Computed values

1. Co$_4$GeSi (P$\bar{6}$m2), at the lattice parameters of Pd$_4$GeSi: GGA-PBE net magnetic moment μ 0.73 Bohr magnetons per atom
2. HGaO$_2$ (Pnnm): MACE-MPA-0 (machine-learned potential) atomic volume 8.0 Å3/atom [measured: HGaO2 (Pnma): volume 8.21 Å³/atom (303 K, diffraction)]
3. AuBi3 (P4/mmm): rSCAN (remark: doubtful: it includes the strain energy of another functional's geometry) E$_f$ 0.16 eV/atom
4. InGa$_5$Al$_2$P$_8$ (Cm): GFN1-xTB (tight binding) (remark: without LO-TO splitting) highest optical phonon frequency at Γ 403 cm-1